Computed values

| Compound | Symmetry | Case | Theory | Remark | Result | measured |
|---|---|---|---|---|---|---|
| trigonal SSnTe | #156 | P = 2 GPa | vdW-DF-cx | - | density of states within about 0.4 eV of the Fermi energy 0.406 states/eV per atom | - |
| hexagonal AlCe3 | #194 | - | PET-OMat-S (machine-learned potential) | - | formation energy from the elements -0.15 eV per atom | formation enthalpy = -108 kJ/mol, or -0.2798 eV/atom (powder, 300 K, direct isoperibol calorimetry) |
| orthorhombic FeMnPt2 | #47 | -3% [010] uniaxial strain, lateral dimensions fixed | DFT (PBEsol) | - | magnetization M 0.00 Bohr magnetons per atom | - |
| monoclinic In2N3Y | #15 | -1.5% biaxial strain parallel to (001) | DFT (r2SCAN) | - | strain-induced change in total energy 7.643 meV/atom; mean biaxial stress (tension positive) -5.990 GPa | - |
| HfZrN2 | C2/m | +0.8% biaxial strain in the (010) plane | DFT (PBE) | - | density of states within about 0.2 eV of the Fermi energy 0.309 states/eV per atom | - |
| orthorhombic CCrN2Nb2 | #71 | - | DFT (PBEsol) | - | magnetization M 0.33 Bohr magnetons per atom | - |
| CdMnSi2O6 | C2/c | - | DFT (r2SCAN) | - | magnetization M 0.50 Bohr magnetons per atom | - |
| B2 NbRu | #221 | - | rev-vdW-DF2 | - | density of states within about 0.2 eV of the Fermi energy 1.590 states/eV per atom; average vF 3.341 10⁵ m/s | - |
| BiSbTe3 | - | sheet, in-plane strain: +3%, biaxial | DFT-LDA | without LO-TO splitting | highest Γ-point phonon frequency 160 cm⁻¹ | - |
| SiGe | P3m1 | +2% biaxial strain in the (10-10) plane | PET-MAD-S 1.6 (machine-learned potential) | - | mean atomic volume 22.1 Å3/atom | - |
| PbCd4S5 | C2/m | - | DFT (PBEsol) | - | formation energy from the elements -0.56 eV per atom | - |
| tetragonal C5Ta3Zr2 | #139 | - | PET-MAD-S 1.6 (machine-learned potential) | without LO-TO splitting | highest Γ-point phonon frequency 618 cm⁻¹ | - |